{"formula": "hexagonal InGaS3", "sg": "P6_1", "case": "-4.5% uniaxial strain along [0001]", "xc": "HSE06", "mean atomic volume [A^3/atom]": 23.7}
{"formula": "trigonal InGeP", "sg": "P3m1", "case": "+0.75% biaxial strain in the (0001) plane", "xc": "PET-OMat-S (machine-learned potential)", "mean atomic volume [A^3/atom]": 26.0}
{"formula": "C4H5ClN2O4", "sg": "P21/c", "case": "at 6 GPa", "xc": "HSE06+D3", "cell length a [Å]": 4.857, "lattice parameter b [Å]": 8.198, "unit-cell edge length c [Å]": 14.24, "ρ_calc [g/cm³]": 2.230, "mean NN distance [Å]": 1.193, "shortest Cl–neighbor distance in the first coordination shell [Å]": 1.421, "experiment": "C4H5ClN2O4 (P21/c): a = 5.276, b = 8.627 Å (294 K, diffraction, on the paper's own axes)"}
{"formula": "rhombohedral CaRhF6", "sg": "R-3m", "xc": "AM05", "density of states N(E) averaged over approximately EF ± 0.2 eV [states/eV per atom]": 0.776}
{"formula": "tetragonal Ni4Au5", "sg": "I4/mmm", "xc": "r2SCAN", "magnetic moment per atom [μB/atom]": 0.22}
{"formula": "trigonal BiSb5Se6Te3", "sg": "P3m1", "xc": "B1WC", "theoretical smallest direct gap [eV]": 1.069}
{"formula": "Zr2TiS3Se3", "sg": "R3", "case": "-1% uniaxial strain along [11-20]", "xc": "r2SCAN0", "theoretical smallest direct gap [eV]": 2.314}
{"formula": "orthorhombic CdSnSSe", "sg": "Pmm2", "case": "at 4 GPa", "xc": "r2SCAN+rVV10", "distance from S to its farthest first-shell neighbor [Å]": 2.796, "relative volume variation [%]": -8.036}
{"formula": "TiVSn2S8", "sg": "P-3m1", "case": "-3.6% biaxial strain in the (0001) plane", "xc": "LDA", "density of states N(E) averaged over approximately EF ± 0.4 eV [states/eV per atom]": 0.310, "spin polarisation near the Fermi level [%]": 36.50, "largest atomic spin magnetic moment [μ_B]": 0.972}
{"formula": "rhombohedral GeSn6C", "sg": "R3m", "xc": "PET-OMat-S (machine-learned potential)", "mean atomic volume [A^3/atom]": 30.6}
{"formula": "orthorhombic AlBiSe", "sg": "Pnma", "xc": "PBEsol", "direction-averaged hole mass mh (harmonic mean) [m_0]": 0.258, "median photon energy of the optical transitions [eV]": 3.117}
{"formula": "Sc4TiTe3", "sg": "Pm-3m", "xc": "GAM", "remark": "doubtful", "elastic tensor component C11 [GPa]": 116.4, "elastic tensor component C12 [GPa]": 17.92, "elastic tensor component C44 [GPa]": -2.50, "largest atomic spin magnetic moment [μ_B]": 1.872}
{"formula": "orthorhombic Sc6ZrNb", "sg": "Pmm2", "xc": "MACE-MPA-0 (machine-learned potential)", "mean atomic volume [A^3/atom]": 22.5}
{"formula": "monoclinic PbSn4HgSe6", "sg": "P2/m", "case": "+3% biaxial strain in the (010) plane", "xc": "WC", "density of states N(E) averaged over approximately EF ± 0.4 eV [states/eV per atom]": 0.181}
{"formula": "Pb2Hg2SeTe3", "sg": "P-4m2", "xc": "PBEsol", "remark": "doubtful: two programs disagree under PBEsol", "electron effective mass m* [m_0]": 0.32}
{"formula": "orthorhombic Ba2Sc2O5", "sg": "Pbam", "xc": "PBEsol", "mean atomic volume [A^3/atom]": 15.3}